First-principles data

* BaLaNO [R3m], +1.5% biaxial strain in the (10-10) plane: hybrid DFT (HSE06) calculated band-gap energy 2.0 eV
* monoclinic SrCa2Ga2As4 [No. 12]: DFT-PBEsol average volume per atom 26 Å3/atom
* triclinic ZnIn2S2Se2 [No. 1]: DFT (r2SCAN) a-axis lattice constant 5.601 Å, b-axis length 5.646 Å, c-axis length 6.926 Å, ρ 4.748 g/cc, average nearest-neighbour interatomic distance 2.423 Å, mean interatomic distance between selenium and its 3 nearest neighbouring atoms 2.555 Å
* Au2HgSnSeTe3 [Cm]: DFT-PBEsol average volume per atom 31 Å3/atom
* orthorhombic Nb5Cr [No. 65]: PET-OMat-S (machine-learned potential) E_form 0.1 eV per atom
* trigonal HfZr2C3 [No. 156], +1.6% biaxial strain in the (0001) plane, other dimensions held: DFT (r2SCAN) lowest zone-centre optic mode frequency (negative when imaginary) 82.58 cm^-1
* trigonal HfSnS3Te [No. 156]: rVV10 (remark: without LO-TO splitting) maximum zone-center phonon frequency (no LO-TO splitting) 301 cm^-1
* tetragonal Ti2W2N3 [No. 139]: DFT (r2SCAN) E_form -1.1 eV per atom
* cubic Be3ZnSe4 [No. 215], at 4 GPa: DFT-PBEsol calculated band-gap energy 2.5 eV
* orthorhombic ordered SnS0.5Te0.5 [No. 31]: SCAN+rVV10 average volume per atom 29 Å3/atom
* In3AlAs3Sb [Pmm2], at 0.5 GPa: DFT (r2SCAN) (remark: without LO-TO splitting) maximum zone-center phonon frequency (no LO-TO splitting) 339 cm^-1
* Mo2RhCo [Pmmm], +2.4% uniaxial strain along [001]: hybrid DFT (HSE06) average volume per atom 14 Å3/atom
* NiO2F2 [P-1]: hybrid DFT (HSE06) calculated smallest direct gap 2.212 eV
* orthorhombic Y3PS2 [No. 71]: DFT (LDA) mean density of states in a window of roughly ±0.2 eV centred on EF 0.339 states/eV per atom
* tetragonal Cu2ZnSnS4 [No. 121], +2.25% uniaxial strain along [100]: hybrid DFT (HSE06) average volume per atom 20 Å3/atom [measured: unstrained Cu2ZnSnS4 (I-4): volume = 20.02 Å³/atom (293 K, diffraction)]
* tetragonal SiS2 [No. 137], on the lattice of GeS2: DFT (LDA) calculated band-gap energy 1.4 eV
* tetragonal LaSbAs2O8 [No. 82]: DFT (r2SCAN) calculated band-gap energy 3.4 eV
* diamond (C), -1.2% uniaxial strain along [111]: hybrid DFT (HSE06) calculated band-gap energy 5.4 eV [measured: unstrained C (diamond II, Fd-3m): band gap = 5.47 eV]
* tetragonal TaPd [No. 123]: WC lowest zone-centre optic mode frequency (negative when imaginary) 126.6 cm^-1
* HfSn2O6 [P-31m], -1.2% uniaxial strain along [0001]: N12 lowest zone-centre optic mode frequency (negative when imaginary) 98.51 cm^-1, average electronic part of the relative permittivity 4.371, orientationally averaged refractive index in the long-wavelength limit 2.091, birefringence Δn (ne − no) -0.080
* tetragonal Al3NP2 [No. 115], +3% uniaxial strain along [001]: r2SCANh calculated smallest direct gap 1.061 eV, strain-induced change in total energy 4.304 meV/atom, tension-positive uniaxial stress 2.993 GPa
* monoclinic AgNCO [No. 11], -4.5% uniaxial strain along [100], other dimensions held: HSE06+D3 (remark: without LO-TO splitting) maximum zone-center phonon frequency (no LO-TO splitting) 2313 cm^-1 [measured: unstrained AgNCO (P21/m): highest zone-centre phonon = 2152 cm⁻¹ (powder, FT-IR absorption)]
* Ca5MgLa4 [P2/m]: HISS calculated band-gap energy 0.0 eV
* Ba4O3F [Pm-3m]: DFT (LDA) mean density of states in a window of roughly ±0.2 eV centred on EF 0.210 states/eV per atom, GH 42.48 GPa, VRH Young's modulus 110.0 GPa, c11 180.4 GPa, c12 43.26 GPa, c44 30.52 GPa